Relaxed structures from a DFT study of interstitial Co in Sb2S3 (Pnma)

They can include metastable forms and reference structures, such as a clean host or a free molecule. Learned potentials proposed many of the starting structures, and made any amorphous part.

A periodic cell (CoS36Sb24, charge +4, atomic moments summing to 0.7 μB), relaxed in r2SCAN+rVV10 with forces of up to 0.10 eV/Å left:
61
Lattice="0 0 -11.2231 0 -11.4668 0 -11.522 0 0" pbc="T T T"
Sb -11.46 -10.367 -11.219
Sb -9.582 -7.003 -10.542
Sb -5.663 -7.116 -10.349
Sb -1.975 -7.104 -10.332
S -9.64 -1.435 -10.152
S -5.467 -1.2 -10.166
S -2.211 -1.229 -10.16
Co -3.838 -11.011 -9.638
S -9.593 -9.32 -9.554
S -5.565 -9.46 -9.295
S -2.089 -9.461 -9.308
Sb -3.859 -2.645 -8.892
S -7.602 -6.424 -8.763
S -0.056 -6.429 -8.751
Sb -7.729 -2.411 -8.77
Sb -0.033 -2.414 -8.804
S -3.831 -6.286 -8.616
S -3.852 -0.485 -7.5
S -7.654 -0.373 -7.381
S -0.058 -0.382 -7.383
Sb -11.486 -8.358 -7.077
Sb -7.685 -8.353 -7.089
Sb -3.82 -8.323 -7.097
S -9.598 -3.284 -6.937
S -5.78 -3.381 -6.643
S -1.928 -3.386 -6.635
S -9.577 -7.147 -5.958
S -5.785 -7.193 -5.876
S -1.838 -7.195 -5.865
Sb -9.621 -1.078 -5.715
Sb -5.833 -1.141 -5.587
Sb -1.87 -1.142 -5.593
Sb -3.86 -4.484 -4.948
Sb -7.672 -4.545 -4.8
Sb -0.029 -4.541 -4.809
S -7.744 -10.024 -4.558
S -3.856 -9.936 -4.633
S -11.466 -10.019 -4.55
S -11.497 -2.207 -3.97
S -7.729 -2.208 -3.964
S -3.858 -2.272 -3.882
Sb -5.8 -8.805 -3.451
Sb -1.894 -8.808 -3.44
Sb -9.599 -8.894 -3.244
S -5.802 -5.201 -3.162
S -1.894 -5.195 -3.17
S -9.613 -5.148 -3.104
S -5.794 -11.038 -2.016
S -1.889 -11.041 -2.025
S -9.59 -10.977 -1.76
Sb -5.763 -3.217 -1.583
Sb -1.936 -3.224 -1.58
Sb -9.609 -3.199 -1.44
S -3.83 -8.037 -1.229
S -7.621 -8.102 -0.956
S -0.049 -8.11 -0.963
Sb -3.839 -10.372 -0.746
S -3.848 -4.375 -0.371
S -7.649 -4.312 -0.28
S -0.039 -4.307 -0.262
Sb -7.73 -10.369 -0.011

A periodic cell (CoS36Sb24, charge +4, atomic moments summing to 2.7 μB), relaxed in r2SCAN+rVV10 with forces of up to 0.15 eV/Å left:
61
Lattice="0 0 -11.2231 0 -11.4668 0 -11.522 0 0" pbc="T T T"
Sb -11.477 -10.344 -11.193
Sb -7.711 -10.331 -11.209
Sb -9.59 -6.977 -10.535
Sb -1.943 -7.057 -10.35
Sb -5.715 -7.037 -10.358
S -9.632 -1.461 -10.154
S -5.549 -1.281 -10.162
S -2.096 -1.337 -10.156
Co -3.877 -11.062 -9.573
S -9.599 -9.289 -9.537
S -2.032 -9.382 -9.344
S -5.643 -9.334 -9.329
Sb -3.845 -2.637 -8.859
Sb -7.719 -2.462 -8.785
Sb -0.032 -2.488 -8.836
S -7.643 -6.357 -8.744
S -0.034 -6.377 -8.738
S -3.823 -6.252 -8.64
S -3.853 -0.504 -7.458
S -7.651 -0.406 -7.401
S -0.04 -0.436 -7.405
Sb -11.497 -8.335 -7.11
Sb -7.679 -8.326 -7.122
Sb -3.821 -8.289 -7.12
S -9.581 -3.338 -6.864
S -1.94 -3.395 -6.651
S -5.765 -3.397 -6.644
S -9.586 -7.163 -5.94
S -5.78 -7.176 -5.888
S -1.845 -7.186 -5.867
Sb -9.612 -1.107 -5.743
Sb -5.856 -1.165 -5.569
Sb -1.837 -1.164 -5.584
Sb -3.86 -4.499 -4.927
Sb -7.691 -4.553 -4.829
Sb -0.013 -4.559 -4.819
S -11.478 -10.046 -4.557
S -7.737 -10.036 -4.578
S -3.861 -9.939 -4.639
S -11.496 -2.22 -3.965
S -3.852 -2.275 -3.871
S -7.714 -2.225 -3.946
Sb -5.801 -8.804 -3.472
Sb -1.895 -8.819 -3.451
Sb -9.603 -8.921 -3.26
S -5.804 -5.193 -3.163
S -1.891 -5.199 -3.163
S -9.615 -5.142 -3.113
S -5.807 -11.018 -2.004
S -1.897 -11.035 -2.004
S -9.58 -10.97 -1.731
Sb -5.754 -3.214 -1.589
Sb -1.935 -3.224 -1.577
Sb -9.606 -3.184 -1.439
S -3.841 -8.03 -1.211
S -7.63 -8.075 -0.954
S -0.045 -8.1 -0.966
Sb -3.849 -10.363 -0.732
S -3.841 -4.372 -0.37
S -7.653 -4.312 -0.297
S -0.027 -4.321 -0.281

A periodic cell (CoS36Sb24, charge +4, atomic moments summing to 4.2 μB), relaxed in r2SCAN+rVV10 with forces of up to 0.18 eV/Å left:
61
Lattice="0 0 -11.2231 0 -11.4668 0 -11.522 0 0" pbc="T T T"
Sb -9.597 -6.974 -10.564
Sb -1.952 -7.054 -10.385
Sb -5.713 -7.024 -10.374
S -2.043 -1.37 -10.16
S -9.623 -1.465 -10.143
S -5.641 -1.324 -10.144
S -9.594 -9.293 -9.581
S -2.013 -9.356 -9.367
S -5.689 -9.338 -9.351
Co -3.919 -10.926 -9.297
Sb -3.844 -2.703 -9.079
S -7.652 -6.363 -8.773
S -0.027 -6.376 -8.773
Sb -7.687 -2.491 -8.811
Sb -0.013 -2.521 -8.825
S -3.837 -6.234 -8.661
S -3.848 -0.578 -7.412
S -7.664 -0.45 -7.381
S -0.045 -0.469 -7.39
Sb -11.511 -8.33 -7.135
Sb -7.683 -8.318 -7.126
Sb -3.831 -8.221 -7.082
S -9.601 -3.373 -6.751
S -5.771 -3.421 -6.602
S -1.921 -3.435 -6.625
S -9.601 -7.148 -5.962
S -5.802 -7.132 -5.9
S -1.841 -7.147 -5.897
Sb -9.614 -1.1 -5.73
Sb -5.857 -1.204 -5.523
Sb -1.831 -1.223 -5.548
Sb -3.842 -4.519 -4.901
Sb -0.006 -4.557 -4.827
Sb -7.671 -4.542 -4.834
S -3.859 -9.933 -4.671
S -11.485 -10.025 -4.589
S -7.734 -10.01 -4.596
S -3.841 -2.276 -3.871
S -11.519 -2.233 -3.921
S -7.707 -2.23 -3.908
Sb -5.789 -8.81 -3.434
Sb -1.91 -8.823 -3.433
Sb -9.609 -8.879 -3.336
S -5.775 -5.187 -3.127
S -1.904 -5.195 -3.121
S -9.603 -5.126 -3.102
S -5.808 -11.021 -2.038
S -1.882 -11.033 -2.05
S -9.589 -10.95 -1.784
Sb -5.771 -3.199 -1.588
Sb -1.895 -3.207 -1.576
Sb -9.591 -3.185 -1.427
S -3.841 -8.05 -1.23
S -7.623 -8.064 -1.004
S -0.06 -8.086 -0.994
Sb -3.836 -10.396 -0.694
S -7.638 -4.305 -0.273
S -3.835 -4.314 -0.298
S -0.008 -4.319 -0.265
Sb -7.718 -10.324 -0.061
Sb -11.467 -10.341 -0.026

A periodic cell (CoS36Sb24, charge -5), relaxed in r2SCAN+rVV10 with forces of up to 0.18 eV/Å left:
61
Lattice="0 0 -11.2231 0 -11.4668 0 -11.522 0 0" pbc="T T T"
Sb -7.705 -10.766 -11.173
Sb -0.106 -10.156 -11.06
Sb -3.736 -10.176 -11.043
Sb -5.816 -6.971 -10.564
Sb -9.478 -6.932 -10.498
S -1.944 -1.514 -10.48
Sb -1.905 -5.902 -10.379
S -9.375 -1.268 -10.44
S -6.009 -1.267 -10.437
S -1.916 -9.21 -9.498
S -9.709 -9.08 -9.326
S -5.615 -9.09 -9.317
Sb -3.606 -2.941 -9.214
Sb -0.258 -2.919 -9.189
Sb -7.693 -2.468 -9.09
S -7.661 -6.291 -8.679
S -3.749 -5.991 -8.39
S -0.056 -6.007 -8.394
Co -1.919 -4.491 -8.334
S -3.7 -0.741 -7.563
S -0.191 -0.742 -7.555
S -7.692 -0.469 -7.506
Sb -7.643 -8.344 -7.151
Sb -3.751 -8.17 -7.181
Sb -0.015 -8.178 -7.174
S -9.717 -3.495 -6.769
S -5.653 -3.501 -6.75
S -1.94 -3.648 -6.348
S -9.542 -7.257 -5.861
S -5.752 -7.237 -5.869
Sb -9.692 -1.22 -5.843
Sb -5.723 -1.213 -5.841
Sb -1.96 -1.155 -5.785
S -1.878 -7.216 -5.712
Sb -7.688 -4.571 -5.014
Sb -11.474 -4.56 -4.817
Sb -3.92 -4.556 -4.815
S -7.69 -10.105 -4.639
S -3.857 -10.048 -4.455
S -0.004 -10.044 -4.447
S -7.696 -2.188 -4.326
S -11.438 -2.271 -3.91
S -3.944 -2.274 -3.899
Sb -9.571 -9.013 -3.222
Sb -5.804 -9.021 -3.226
Sb -1.926 -8.911 -3.18
S -1.912 -5.236 -3.148
S -9.394 -5.102 -3.121
S -5.987 -5.086 -3.11
S -9.508 -11.04 -1.783
S -5.836 -11.03 -1.762
S -1.916 -10.911 -1.657
Sb -1.905 -3.2 -1.632
Sb -9.152 -3.019 -1.596
Sb -6.229 -2.983 -1.611
S -11.393 -8.056 -1.094
S -3.955 -8.056 -1.077
S -7.661 -7.867 -0.85
S -3.731 -4.425 -0.438
S -0.074 -4.41 -0.432
S -7.686 -4.4 -0.052

A periodic cell (CoS36Sb24, charge -4, atomic moments summing to 0.6 μB), relaxed in r2SCAN+rVV10 with forces of up to 0.14 eV/Å left:
61
Lattice="0 0 -11.2231 0 -11.4668 0 -11.522 0 0" pbc="T T T"
Sb -3.741 -10.157 -11.076
Sb -0.104 -10.146 -11.096
Sb -5.836 -6.96 -10.603
Sb -9.492 -6.942 -10.559
S -1.936 -1.462 -10.428
S -9.396 -1.276 -10.441
S -5.993 -1.274 -10.435
Sb -1.906 -5.957 -10.292
S -1.921 -9.166 -9.533
S -9.708 -9.075 -9.363
S -5.623 -9.07 -9.344
Sb -3.603 -2.897 -9.194
Sb -0.255 -2.869 -9.154
Sb -7.693 -2.485 -9.13
S -7.671 -6.272 -8.733
S -3.722 -5.991 -8.444
S -0.087 -6.008 -8.439
Co -1.915 -4.441 -8.316
S -3.712 -0.72 -7.483
S -0.159 -0.729 -7.487
S -7.692 -0.526 -7.471
Sb -7.647 -8.318 -7.207
Sb -3.757 -8.193 -7.204
Sb -0.02 -8.201 -7.185
S -9.683 -3.531 -6.686
S -5.683 -3.534 -6.673
S -1.936 -3.631 -6.322
S -9.557 -7.227 -5.913
S -5.741 -7.211 -5.929
Sb -9.651 -1.246 -5.781
Sb -5.734 -1.239 -5.788
Sb -1.942 -1.149 -5.753
S -1.882 -7.209 -5.741
Sb -7.684 -4.589 -4.961
Sb -11.485 -4.595 -4.792
Sb -3.901 -4.601 -4.789
S -7.698 -10.09 -4.667
S -3.861 -10.04 -4.491
S -0.008 -10.034 -4.487
S -7.693 -2.237 -4.173
S -11.425 -2.321 -3.83
S -3.949 -2.324 -3.83
Sb -9.578 -9.007 -3.257
Sb -5.806 -9.015 -3.252
Sb -1.935 -8.902 -3.212
S -9.441 -5.182 -3.084
S -5.921 -5.158 -3.067
S -1.915 -5.237 -3.081
S -9.527 -11.038 -1.811
S -5.835 -11.028 -1.793
S -1.919 -10.905 -1.686
Sb -1.902 -3.135 -1.676
Sb -9.327 -3.1 -1.611
Sb -6.039 -3.056 -1.613
S -11.404 -8.038 -1.119
S -3.951 -8.039 -1.109
S -7.666 -7.888 -0.883
S -11.516 -4.289 -0.448
S -3.799 -4.297 -0.432
S -7.682 -4.374 -0.142
Sb -7.712 -10.778 -0.002

A periodic cell (CoS36Sb24, charge +4, atomic moments summing to 1.2 μB), relaxed in r2SCAN+rVV10 with forces of up to 0.27 eV/Å left:
61
Lattice="0 0 -11.2231 0 -11.4668 0 -11.522 0 0" pbc="T T T"
Sb -1.838 -6.935 -10.684
Sb -5.623 -6.842 -10.383
Sb -9.56 -6.817 -10.349
S -1.941 -1.385 -10.239
S -9.612 -1.371 -10.132
S -5.798 -1.404 -10.146
S -9.483 -9.161 -9.597
S -5.739 -9.166 -9.564
S -1.853 -9.136 -9.557
Sb -0.009 -2.571 -9.08
Sb -3.854 -2.559 -9.045
S -11.412 -6.225 -8.76
S -3.808 -6.208 -8.758
Sb -7.702 -2.486 -8.812
S -7.629 -6.227 -8.693
S -3.819 -0.576 -7.405
S -0.088 -0.623 -7.395
S -7.701 -0.498 -7.324
Sb -11.454 -8.266 -7.175
Sb -7.618 -8.298 -7.159
Sb -3.802 -8.255 -7.223
S -9.616 -3.464 -6.613
S -5.776 -3.448 -6.615
S -1.966 -3.572 -6.47
S -5.705 -7.159 -5.956
S -1.852 -7.102 -6.03
S -9.517 -7.173 -5.923
Sb -1.98 -1.12 -5.74
Sb -9.643 -1.188 -5.607
Sb -5.808 -1.168 -5.597
Sb -7.716 -4.483 -4.981
Sb -0.131 -4.576 -4.818
Sb -3.799 -4.505 -4.829
S -3.698 -10.06 -4.716
S -11.51 -10.047 -4.699
S -7.626 -10.054 -4.645
S -7.705 -2.242 -3.92
S -11.47 -2.347 -3.765
S -3.925 -2.313 -3.764
Sb -5.677 -8.961 -3.407
Sb -9.552 -8.948 -3.404
Sb -1.855 -8.917 -3.429
S -1.952 -5.182 -3.057
S -9.509 -5.196 -2.979
S -5.958 -5.217 -2.926
S -5.644 -10.965 -1.853
S -9.61 -10.971 -1.849
S -1.871 -10.914 -1.844
Co -7.751 -5.927 -1.669
Sb -9.683 -3.036 -1.691
Sb -5.713 -3.066 -1.607
Sb -1.937 -3.07 -1.59
S -7.501 -8.135 -1.427
S -11.473 -7.961 -1.094
S -3.786 -7.96 -1.084
S -11.507 -4.176 -0.345
S -7.66 -4.201 -0.289
S -3.841 -4.195 -0.317
Sb -7.669 -10.293 -0.134
Sb -11.507 -10.223 -0.104
Sb -3.784 -10.223 -0.097

A periodic cell (CoS36Sb24, charge +2, atomic moments summing to 2.7 μB), relaxed in r2SCAN+rVV10 with forces of up to 0.14 eV/Å left:
61
Lattice="0 0 -11.2231 0 -11.4668 0 -11.522 0 0" pbc="T T T"
Sb -11.511 -10.293 -11.212
Sb -9.552 -6.954 -10.593
Sb -1.791 -6.887 -10.381
S -1.988 -1.466 -10.185
S -9.682 -1.425 -10.211
S -5.804 -1.44 -10.17
Sb -5.757 -6.871 -10.113
S -9.537 -9.164 -9.49
S -5.699 -9.198 -9.463
S -1.88 -9.163 -9.446
Sb -0.063 -2.595 -9.046
Sb -7.735 -2.541 -8.966
Sb -3.919 -2.54 -8.836
S -11.444 -6.248 -8.706
S -7.621 -6.237 -8.632
S -3.826 -6.224 -8.588
S -0.025 -0.619 -7.373
S -7.762 -0.545 -7.396
S -3.879 -0.528 -7.367
Sb -11.456 -8.292 -7.22
Sb -7.631 -8.328 -7.078
Sb -3.773 -8.332 -7.129
S -5.808 -3.446 -6.654
S -1.982 -3.483 -6.593
S -9.607 -3.512 -6.545
S -9.527 -7.161 -5.924
S -1.848 -7.205 -5.93
S -5.696 -7.243 -5.846
Sb -9.698 -1.156 -5.681
Sb -5.827 -1.193 -5.655
Sb -1.972 -1.202 -5.591
Sb -7.881 -4.553 -4.91
Sb -3.846 -4.552 -4.943
Sb -0.079 -4.623 -4.818
S -11.444 -10.081 -4.615
S -7.67 -10.05 -4.578
S -3.805 -10.067 -4.593
S -3.892 -2.316 -3.892
S -0.066 -2.332 -3.875
S -7.666 -2.351 -3.786
Sb -5.734 -8.964 -3.368
Sb -1.856 -8.972 -3.377
Sb -9.583 -8.944 -3.299
S -9.666 -5.207 -3.1
S -1.973 -5.244 -3.109
S -5.741 -5.243 -2.996
S -9.593 -10.953 -1.77
S -5.732 -10.974 -1.794
S -1.864 -10.952 -1.775
Sb -1.915 -3.181 -1.66
Sb -5.876 -3.1 -1.661
Sb -9.645 -3.144 -1.593
S -3.579 -8.065 -1.168
Co -4.712 -6.15 -1.214
S -11.48 -7.991 -0.966
S -7.647 -8.019 -1.022
S -3.823 -4.288 -0.309
S -0.021 -4.281 -0.328
S -7.726 -4.227 -0.334
Sb -3.866 -10.311 -0.083
Sb -7.704 -10.283 -0.048

A periodic cell (CoS36Sb24, charge +2, atomic moments summing to 0.9 μB), relaxed in r2SCAN+rVV10 with forces of up to 0.20 eV/Å left:
61
Lattice="0 0 -11.2231 0 -11.4668 0 -11.522 0 0" pbc="T T T"
Sb -9.572 -6.93 -10.55
Sb -5.778 -6.884 -10.383
Sb -1.843 -6.868 -10.366
S -1.955 -1.493 -10.152
S -9.629 -1.429 -10.236
S -5.773 -1.482 -10.149
S -9.595 -9.165 -9.5
S -5.727 -9.171 -9.485
S -1.929 -9.162 -9.492
Sb -7.707 -2.607 -9.051
Sb -0.009 -2.614 -9.058
Sb -3.861 -2.588 -8.77
S -11.503 -6.242 -8.702
S -7.666 -6.249 -8.711
S -3.825 -6.228 -8.672
S -11.474 -0.627 -7.39
S -7.745 -0.625 -7.394
S -3.851 -0.545 -7.363
Sb -11.505 -8.273 -7.167
Sb -7.651 -8.273 -7.172
Sb -3.811 -8.277 -7.176
S -5.758 -3.462 -6.619
S -1.939 -3.46 -6.625
S -9.592 -3.57 -6.488
S -9.573 -7.16 -5.924
S -5.729 -7.2 -5.904
S -1.889 -7.194 -5.899
Sb -9.62 -1.135 -5.708
Sb -5.788 -1.184 -5.611
Sb -1.921 -1.19 -5.607
Sb -7.801 -4.578 -4.881
Sb -3.842 -4.515 -4.942
Sb -11.47 -4.603 -4.833
S -11.515 -10.057 -4.603
S -7.721 -10.066 -4.604
S -3.854 -10.059 -4.609
S -3.849 -2.276 -3.892
S -7.623 -2.361 -3.819
S -0.06 -2.354 -3.835
Sb -5.785 -8.978 -3.368
Sb -1.924 -8.976 -3.354
Sb -9.615 -8.963 -3.304
S -9.611 -5.203 -3.085
S -1.986 -5.189 -2.977
S -5.62 -5.233 -2.932
S -9.599 -10.955 -1.765
S -5.764 -10.971 -1.787
S -1.912 -10.975 -1.793
Co -3.815 -5.929 -1.839
Sb -9.588 -3.102 -1.59
Sb -5.816 -3.052 -1.596
Sb -1.842 -3.031 -1.606
S -3.848 -8.054 -1.121
S -11.517 -8.009 -1.014
S -7.669 -8.017 -1.007
S -3.81 -4.26 -0.389
S -11.495 -4.218 -0.329
S -7.687 -4.235 -0.331
Sb -3.842 -10.35 -0.084
Sb -11.52 -10.27 -0.016
Sb -7.691 -10.282 -0.011

A periodic cell (CoS36Sb24, charge +1, atomic moments summing to 1.9 μB), relaxed in r2SCAN+rVV10 with forces of up to 0.11 eV/Å left:
61
Lattice="0 0 -11.2231 0 -11.4668 0 -11.522 0 0" pbc="T T T"
Sb -9.616 -6.921 -10.532
Sb -5.794 -6.923 -10.537
Sb -1.944 -6.943 -10.5
S -1.937 -1.509 -10.176
S -9.616 -1.438 -10.146
S -5.775 -1.435 -10.148
S -9.639 -9.223 -9.585
S -5.771 -9.216 -9.578
S -1.943 -9.2 -9.506
Sb -11.515 -2.586 -8.907
Sb -7.694 -2.562 -8.916
Sb -3.87 -2.585 -8.918
S -7.704 -6.3 -8.798
S -3.879 -6.261 -8.781
S -0.002 -6.263 -8.779
S -11.519 -0.5 -7.445
S -7.679 -0.535 -7.373
S -3.852 -0.502 -7.439
Sb -11.519 -8.257 -7.211
Sb -7.682 -8.258 -7.151
Sb -3.842 -8.254 -7.22
S -9.611 -3.414 -6.574
S -5.73 -3.415 -6.563
S -1.913 -3.406 -6.592
S -9.588 -7.121 -5.964
S -5.773 -7.121 -5.97
S -1.917 -7.14 -5.995
Sb -1.92 -1.07 -5.844
Sb -9.576 -1.134 -5.626
Sb -5.769 -1.131 -5.617
Sb -7.656 -4.534 -4.865
Sb -11.519 -4.566 -4.793
Sb -3.789 -4.563 -4.798
S -7.727 -9.983 -4.614
S -3.894 -9.962 -4.649
S -0.035 -9.966 -4.648
S -7.677 -2.257 -3.864
S -11.478 -2.279 -3.811
S -3.865 -2.279 -3.809
Sb -1.96 -8.883 -3.374
Sb -9.654 -8.906 -3.331
Sb -5.796 -8.909 -3.328
S -9.582 -5.18 -3.091
S -5.75 -5.181 -3.095
Co -1.915 -1.359 -3.087
S -1.899 -5.219 -3.046
S -5.779 -10.968 -1.85
S -1.952 -10.945 -1.893
S -9.637 -10.967 -1.846
Sb -9.571 -3.15 -1.592
Sb -5.75 -3.16 -1.586
Sb -1.899 -3.273 -1.393
S -7.706 -8.06 -1.078
S -3.85 -8.072 -1.072
S -0.047 -8.075 -1.071
S -11.455 -4.302 -0.267
S -7.655 -4.268 -0.309
S -3.854 -4.31 -0.268
Sb -7.716 -10.341 -0.126
Sb -11.493 -10.304 -0.019
Sb -3.94 -10.303 -0.026

A periodic cell (CoS36Sb24, charge +1), relaxed in r2SCAN+rVV10:
61
Lattice="0 0 -11.2231 0 -11.4668 0 -11.522 0 0" pbc="T T T"
Sb -1.953 -6.954 -10.511
Sb -9.638 -6.938 -10.542
Sb -5.793 -6.939 -10.546
S -1.918 -1.488 -10.17
S -9.609 -1.415 -10.113
S -5.775 -1.423 -10.138
S -9.647 -9.238 -9.586
S -5.771 -9.231 -9.58
S -1.945 -9.208 -9.52
Sb -11.509 -2.579 -8.885
Sb -7.686 -2.552 -8.9
Sb -3.864 -2.562 -8.893
S -7.723 -6.302 -8.82
S -3.878 -6.255 -8.798
S -0.011 -6.267 -8.79
S -11.512 -0.504 -7.395
S -7.679 -0.522 -7.352
S -3.865 -0.49 -7.409
Sb -7.686 -8.261 -7.174
Sb -3.855 -8.252 -7.233
Sb -0.002 -8.265 -7.222
S -9.612 -3.417 -6.566
S -1.91 -3.393 -6.554
S -5.708 -3.414 -6.546
S -9.588 -7.124 -5.973
S -5.782 -7.11 -5.985
S -1.922 -7.149 -6.001
Sb -1.915 -1.063 -5.751
Sb -9.577 -1.141 -5.61
Sb -5.775 -1.125 -5.619
Sb -7.642 -4.531 -4.869
Sb -11.518 -4.583 -4.796
Sb -3.776 -4.563 -4.787
S -3.914 -9.97 -4.675
S -0.027 -9.973 -4.662
S -7.722 -9.989 -4.62
S -7.671 -2.254 -3.871
S -11.513 -2.268 -3.793
S -3.804 -2.258 -3.754
Sb -1.969 -8.932 -3.379
Sb -9.647 -8.903 -3.342
Sb -5.795 -8.904 -3.335
S -9.577 -5.174 -3.095
S -5.748 -5.165 -3.095
Co -1.883 -1.431 -3.107
S -1.887 -5.212 -3.043
S -1.977 -11.054 -1.956
S -9.632 -10.964 -1.852
S -5.786 -10.96 -1.851
Sb -9.562 -3.149 -1.588
Sb -5.76 -3.137 -1.582
Sb -1.906 -3.225 -1.412
S -7.713 -8.054 -1.085
S -3.842 -8.084 -1.09
S -0.059 -8.085 -1.103
S -11.438 -4.258 -0.269
S -7.659 -4.259 -0.302
S -3.881 -4.282 -0.286
Sb -11.501 -10.308 -0.06
Sb -7.717 -10.325 -0.11
Sb -3.938 -10.315 -0.045

A periodic cell (CoS36Sb24, atomic moments summing to 2.6 μB), relaxed in r2SCAN+rVV10:
61
Lattice="0 0 -11.2231 0 -11.4668 0 -11.522 0 0" pbc="T T T"
Sb -7.65 -10.433 -11.124
Sb -1.907 -6.959 -10.482
Sb -9.572 -6.984 -10.41
Sb -5.714 -6.945 -10.358
S -9.585 -1.537 -10.074
S -5.756 -1.512 -10.094
S -1.904 -1.504 -10.119
S -9.586 -9.257 -9.421
S -5.76 -9.217 -9.395
S -1.891 -9.154 -9.327
Sb -7.654 -2.627 -8.795
Sb -3.818 -2.591 -8.848
Sb -0.002 -2.607 -8.815
S -11.47 -6.263 -8.699
S -3.885 -6.273 -8.675
S -7.67 -6.329 -8.619
S -3.796 -0.571 -7.353
Sb -0.083 -8.341 -7.328
S -11.509 -0.568 -7.337
S -7.659 -0.567 -7.333
Sb -3.836 -8.327 -7.19
Sb -7.595 -8.367 -7.095
S -5.712 -3.477 -6.559
S -1.887 -3.477 -6.536
S -9.572 -3.435 -6.548
S -1.934 -7.217 -5.952
S -9.588 -7.126 -6.004
S -5.723 -7.217 -5.851
Sb -9.579 -1.177 -5.561
Sb -5.745 -1.193 -5.578
Sb -1.903 -1.193 -5.577
Sb -7.607 -4.558 -4.807
Sb -3.787 -4.588 -4.776
Sb -11.478 -4.562 -4.746
S -3.866 -10.166 -4.629
S -0.095 -10.005 -4.55
S -7.545 -10.064 -4.532
S -11.488 -2.279 -3.79
S -7.639 -2.281 -3.835
S -3.808 -2.316 -3.814
Sb -10.514 -7.818 -3.747
Sb -5.692 -8.998 -3.379
Sb -2.016 -9.021 -3.398
S -5.734 -5.218 -3.04
S -1.874 -5.221 -3.029
S -9.506 -5.129 -3.027
Co -8.746 -9.326 -2.768
S -5.699 -11.005 -1.703
S -1.939 -10.988 -1.746
S -9.567 -11.078 -1.623
Sb -5.716 -3.213 -1.494
Sb -1.872 -3.192 -1.514
Sb -9.545 -3.137 -1.399
S -7.732 -8.216 -1.014
S -3.807 -8.064 -0.855
S -0.024 -8.081 -0.896
S -11.466 -4.324 -0.261
S -3.791 -4.326 -0.266
S -7.627 -4.322 -0.23
Sb -11.471 -10.392 -0.01
Sb -3.839 -10.385 -0.005

A periodic cell (CoS36Sb24, atomic moments summing to 1.2 μB), relaxed in r2SCAN+rVV10 with forces of up to 0.10 eV/Å left:
61
Lattice="0 0 -11.2231 0 -11.4668 0 -11.522 0 0" pbc="T T T"
Sb -3.888 -10.359 -11.221
Sb -7.724 -10.39 -11.095
Sb -9.597 -6.968 -10.429
Sb -5.728 -6.917 -10.356
Sb -1.924 -6.942 -10.423
S -9.601 -1.521 -10.09
S -5.761 -1.499 -10.109
S -1.916 -1.5 -10.132
S -9.618 -9.226 -9.384
S -5.77 -9.187 -9.373
S -1.916 -9.141 -9.279
Sb -3.827 -2.585 -8.86
Sb -7.667 -2.617 -8.827
Sb -0.009 -2.596 -8.831
S -3.894 -6.258 -8.655
S -11.477 -6.249 -8.651
S -7.684 -6.282 -8.641
S -11.52 -0.554 -7.351
S -3.803 -0.562 -7.361
Sb -0.103 -8.332 -7.308
S -7.665 -0.57 -7.347
Sb -7.605 -8.339 -7.153
Sb -3.833 -8.308 -7.14
S -5.72 -3.48 -6.566
S -9.584 -3.443 -6.558
S -1.89 -3.476 -6.549
S -9.569 -7.199 -5.927
S -5.746 -7.189 -5.858
S -1.935 -7.199 -5.912
Sb -9.589 -1.172 -5.584
Sb -5.746 -1.198 -5.585
Sb -1.919 -1.188 -5.596
Sb -11.477 -4.567 -4.788
Sb -7.622 -4.569 -4.805
Sb -3.787 -4.596 -4.791
S -7.486 -10.096 -4.697
S -3.837 -10.126 -4.596
S -0.106 -10.036 -4.534
S -11.49 -2.303 -3.816
S -7.648 -2.283 -3.845
S -3.809 -2.32 -3.827
Sb -10.2 -8.155 -3.631
Sb -5.75 -8.924 -3.36
Sb -2.019 -9.015 -3.338
S -9.53 -5.155 -3.034
S -5.737 -5.216 -3.049
S -1.871 -5.24 -3.045
Co -8.375 -9.518 -2.808
S -5.755 -10.958 -1.712
S -1.962 -10.99 -1.725
S -9.581 -10.994 -1.627
Sb -9.557 -3.153 -1.453
Sb -5.717 -3.21 -1.51
Sb -1.87 -3.222 -1.522
S -7.777 -8.175 -0.982
S -0.044 -8.071 -0.878
S -3.804 -8.045 -0.85
S -11.468 -4.325 -0.262
S -7.637 -4.307 -0.252
S -3.797 -4.333 -0.273
Sb -11.495 -10.371 0.001

A periodic cell (CoS36Sb24, charge -1, atomic moments summing to 1.8 μB), relaxed in r2SCAN+rVV10:
61
Lattice="0 0 -11.2231 0 -11.4668 0 -11.522 0 0" pbc="T T T"
Sb -5.736 -6.786 -10.535
Sb -9.531 -6.78 -10.401
Sb -1.896 -6.847 -10.402
S -9.613 -1.419 -10.187
S -5.78 -1.426 -10.204
S -1.94 -1.404 -10.182
S -9.612 -9.124 -9.621
S -1.868 -9.149 -9.545
S -5.857 -9.021 -9.492
Sb -7.699 -2.613 -9.026
Sb -3.854 -2.529 -8.953
Sb -0.015 -2.539 -8.935
S -7.643 -6.213 -8.792
S -11.49 -6.223 -8.684
S -3.825 -6.233 -8.727
Co -6.567 -7.827 -7.58
S -7.637 -0.598 -7.431
S -11.519 -0.503 -7.435
S -3.847 -0.521 -7.413
Sb -3.855 -8.269 -7.071
Sb -0.017 -8.23 -6.989
Sb -8.454 -9.233 -6.741
S -9.598 -3.417 -6.66
S -5.74 -3.447 -6.611
S -1.905 -3.415 -6.64
S -9.652 -7.131 -5.871
S -1.904 -7.053 -5.85
S -5.566 -7.096 -5.748
Sb -9.595 -1.111 -5.727
Sb -1.909 -1.145 -5.656
Sb -5.726 -1.164 -5.64
Sb -3.871 -4.559 -4.877
Sb -7.714 -4.54 -4.892
Sb -0.04 -4.537 -4.873
S -3.857 -10.006 -4.638
S -0.07 -9.965 -4.55
S -7.699 -10.046 -4.451
S -7.682 -2.273 -3.908
S -3.824 -2.252 -3.902
S -0.002 -2.247 -3.91
Sb -1.966 -8.874 -3.321
Sb -5.716 -8.822 -3.339
Sb -9.725 -8.842 -3.112
S -9.602 -5.157 -3.111
S -1.894 -5.153 -3.097
S -5.759 -5.143 -3.112
S -9.599 -10.937 -1.791
S -5.731 -10.884 -1.822
S -1.985 -10.919 -1.8
Sb -9.595 -3.117 -1.648
Sb -5.721 -3.089 -1.635
Sb -1.88 -3.123 -1.61
S -0.021 -8.036 -1.161
S -7.685 -7.968 -1.114
S -3.823 -7.971 -1.023
S -7.647 -4.192 -0.376
S -3.81 -4.222 -0.362
S -11.49 -4.223 -0.347
Sb -3.823 -10.249 -0.087
Sb -11.516 -10.232 -0.018
Sb -7.653 -10.189 -0.017
